DFT results

Formula	Symmetry	Case	Functional	Remark	E_f [eV atom⁻¹]	experimental value
Cd6BeS3Te4	#160	-	DFT-r2SCAN	-	-0.6	-
LuCu2Si	Cmcm	-	DFT-r2SCAN	-	-0.5	-
Ba2BiI	P4/mmm	-	PET-OMat-S (machine-learned potential)	-	-1.3	-
Li2SnBr6	#162	-	MACE-MPA-0+D3(BJ) (machine-learned potential)	-	-1.4	-
Cu2Ge2SSe3	Cmmm	-	DFT-HSE06	doubtful: it includes the strain energy of another functional's geometry	-0.1	-
MoPt2Cu	#139	-	r2SCAN-L	doubtful: it includes the strain energy of another functional's geometry	-0.1	-
ZrTi3N2	#74	-	DFT-r2SCAN	-	-1.4	-
SrAg6Si2	#123	-	PET-OMAD-S (machine-learned potential)	-	-0.2	-
Ti3Nb2VGeSi2	#38	-	DFT-r2SCAN	-	-0.6	-
FeRuPtAu5	#25	-	SevenNet-0 (machine-learned potential)	doubtful: it relaxed to a cell whose proportions differ from the given one's by over 8%	0.2	-
BaCo2Sn2	I4/mmm	-	PET-OMat-S (machine-learned potential)	-	-0.2	-
CsNa2Sb	#166	-	DFT-PBEsol	-	-0.4	-
Mg2AsN3	#36	-	rev-vdW-DF2	doubtful: it includes the strain energy of another functional's geometry	-0.6	-
Ta2InSe2S2	#9	Cc ordered phase, 71% dissimilar pairs	DFT-r2SCAN	-	-1.0	-
SrNiPdInSi	Pma2	-	DFT-HSE06	-	-0.6	-
Hf2TaSnS8	P3m1	-	r2SCAN-L	doubtful: it includes the strain energy of another functional's geometry	-1.3	-
GeSi4C4Sn	I-4	-	DFT (LDA)	doubtful: it includes the strain energy of another functional's geometry	0.2	-
Cs2Hg2Te3	#12	-	PET-OMAD-S (machine-learned potential)	doubtful: it relaxed to a cell whose proportions differ from the given one's by over 8%	-0.6	-
chalcopyrite CuInS2	#122	-	vdW-DF	-	-0.6	formation enthalpy = -222 kJ/mol, or -0.574 eV per atom (give or take 0.034, from 902 to 1,110 K, by Knudsen-cell mass spectrometry)
Hf4TiMo	Amm2	-	r2SCAN+rVV10	doubtful: it includes the strain energy of another functional's geometry	0.0	-
Cd2HgZnSe4	Imm2	-	DFT-r2SCAN	-	-0.6	-
LaPtGa2	#63	-	DFT-PBEsol	-	-0.9	-
La5PAs4	#71	-	PET-MAD-S 1.6 (machine-learned potential)	-	-1.8	-
Ba2LuBiO6	#12	-	DFT (LDA)	doubtful: it includes the strain energy of another functional's geometry	-2.8	-